Calculated properties

1. CuInSc (P6<sub>3</sub>/mmc, hexagonal): r²SCAN mean atomic volume 18.7 Å3/atom
2. strontium metaniobate (Pnma, orthorhombic): r2SCANh, of the electrons alone, at long wavelengths birefringence δ 0.263, refractive index 2.147
3. Ag2HgSiTe2Se2 (C2): HSE06 magnetization M 0.00 μ_B/atom
4. silicon monoselenide (Cmc2<sub>1</sub>, orthorhombic): r2SCANh heat of formation -0.36 eV per atom
5. barium hydroxide iodide (P6<sub>3</sub>mc, hexagonal), (20-21)-oriented surface: r2SCAN+rVV10 (remark: perhaps lowered by a distortion) E<sub>surf</sub> 0.39 J/m²
6. Co<sub>4</sub>Ga<sub>3</sub>Ge (R3, rhombohedral): r²SCAN maximum local magnetic moment 0.98 μB, magnetisation μ<sub>0M</sub> 0.38 T, magnitude of the spin polarization at the Fermi level 72 %, energy of the lowest non-ferromagnetic order relative to the ferromagnetic state 21 meV per magnetic atom
7. AgAlCd<sub>2</sub>S<sub>4</sub> (Pmn2<sub>1</sub>, orthorhombic), temperature: 300: r2SCAN+rVV10 lattice thermal conductivity along [001] at room temperature obtained by solving the BTE with r2SCAN force constants 1.59 W/mK
8. Ca3ZnO4 (Cm): HSE06 magnetization M 0.00 μ_B/atom
9. ordered TiGa<sub>1.5</sub>Al<sub>0.5</sub> (I-4m2, tetragonal): r²SCAN magnetization M 0.00 μ_B/atom
10. BaMg5Ga3 (Cmcm): r²SCAN density 3.54 g cm⁻³, decomposition energy (negative if stable) 24 meV atom⁻¹, atomization energy per atom 2.38 eV per atom, DOS at E<sub>F</sub> 0.39 per eV per atom
11. Si<sub>3</sub>Ti<sub>2</sub> (Fmmm, orthorhombic): G0W0 from r2SCAN G0W0 electron lifetime at 2 eV 6.5 fs, electron λ<sub>inel</sub> (2 eV, G₀W₀) 1.8 nm, electron λ<sub>inel</sub> (5 eV, G₀W₀) 0.77 nm, quasihole lifetime at 2 eV from one-shot GW 9.4 fs, inelastic scattering length of holes at 2 eV in the G0W0 approximation 3.3 nm
12. Ti2GeSi3 (C2221): r²SCAN energy width of the hyperbolic regime 0.00 eV, CIELAB chroma 2, L* 76, a* 0.00, b* 2, minimum ħω_p over polarizations 4.93 eV
13. Ba<sub>3</sub>InO (Imma, orthorhombic): r²SCAN maximum local magnetic moment 0.25 μB, magnetisation μ<sub>0M</sub> 0.05 T, magnitude of the spin polarization at the Fermi level 40 %, energy of the lowest non-ferromagnetic order relative to the ferromagnetic state 17 meV per magnetic atom
14. GaNdSb<sub>2</sub> (I-42d, tetragonal), (116)-oriented surface: r2SCAN+rVV10 E<sub>surf</sub> 0.82 J/m²
15. erbium gallium garnet (Er<sub>3</sub>Ga<sub>5</sub>O<sub>12</sub>): HSE06+D3 heat of formation -2.78 eV per atom
16. Rb<sub>2</sub>SnTe<sub>5</sub> (I4/mcm, tetragonal): r2SCAN+rVV10 heat of formation -0.66 eV per atom
17. CuPdS<sub>3</sub>Sb (P2<sub>1</sub>2<sub>1</sub>2<sub>1</sub>, orthorhombic): r2SCAN+rVV10 magnetization M 0.00 μ_B/atom
18. Co<sub>4</sub>GaGe<sub>3</sub> (R3, rhombohedral), double counting: fixed, bands: r2scan, kelvin: 300: r2SCAN+DMFT at 300 K with a fixed double counting, paramagnetic, with an assumed rate for phonons (remark: with mostly assumed scattering) paramagnetic-state electrical resistivity at room temperature from dynamical mean-field theory 102 μΩ·cm
19. Heusler Ni2HfAl (Fm-3m): Ziman's formula (on r2SCAN's electron-phonon coupling, with PBEsol's spin-orbit correction) temperature coefficient of the phonon-limited resistivity at room temperature (r2SCAN, with any spin-orbit correction) 0.349 % per K
20. PtSe2 (P-3m1), (0001) surface: r²SCAN ionisation energy 5.48 eV
21. ordered ZnTe<sub>0.5</sub>S<sub>0.5</sub> (I-42d, tetragonal): HSEsol mean atomic volume 23.2 Å3/atom
22. SbSnTi<sub>6</sub> (Pm-3, cubic): PBEsol computed bandgap energy 0.00 eV
23. B20 MnSi (P213): r2SCAN+rVV10 maximum local magnetic moment 2.18 μB, magnetisation μ<sub>0M</sub> 1.00 T, magnitude of the spin polarization at the Fermi level 68 %, energy of the lowest non-ferromagnetic order relative to the ferromagnetic state 59 meV per magnetic atom; vs expt.: ordered moment 0.4 μB (for Mn, roughly, in the limit of 0 K), saturation magnetisation 0.188 T (field-induced saturation, low temperature)
24. BeCdGe<sub>2</sub>N<sub>4</sub> (I-4, tetragonal), (100)-oriented surface: r²SCAN E<sub>surf</sub> 1.78 J/m²